Simulation summary

crystal; symmetry; system; method; remark; result; expt.
fcc Ni; -; -; AM05; -; volume 10.4 Å³/atom; volume = 10.94 Å³/atom (293 K, diffraction)
NbHfCN; P3m1; -; DFT-PBE; -; "theoretical density 10.69 g/cc; mean nearest-neighbor separation 2.241 Å; a 3.130 Å; lattice parameter c 5.444 Å; average distance from the Nb site to its 6 nearest neighbors 2.240 Å"; -
TaP; P-6m2; -; DFT-PBE; -; volume 16.0 Å³/atom; -
InSbSeTe₂; Cm; -; PET-MAD-S 1.6+D3(BJ) (machine-learned potential); -; "G_H 10.44 GPa; VRH Young's modulus 27.82 GPa"; -
tausonite (TiSrO₃); -; (001)-plane biaxial strain: +1.5%; r²SCAN+D3(BJ); -; "lowest zone-center optical phonon frequency (negative if imaginary) -165.8 cm⁻¹; direction-averaged optical dielectric constant 5.656"; unstrained TiSrO3 (perovskite, Pm-3m): electronic permittivity = 5.2
WMoO6; Amm2; -; DFT-PBEsol; -; volume 14.0 Å³/atom; -
ordered Ge₀.₈₁₂₅Si₀.₁₈₇₅; Cm; under uniaxial strain of -1% in the [010] direction; Tersoff (force field); -; volume 22.0 Å³/atom; -
FeI2; P-3m1; -1% uniaxial strain along [11-20]; rev-vdW-DF2; -; net magnetic moment μ 0.00 Bohr magnetons per atom; -
Eu3Pd20As6; Fm-3m; -; PBE+U; -; ΔE_f -0.52 eV per atom; -
CoMnB₂; P2₁/m; -; MACE-MPA-0 (machine-learned potential); not the ground state; ΔE_f -0.43 eV per atom; -
Ga₂Mg₄O₇; P6₃/mmc; at a pressure of 8 GPa; DFT-PBEsol; -; volume 10.7 Å³/atom; -
Zn₂BeS₂Se; Imm2; -; GLLB-SC; -; computed E_g 4.26 eV; -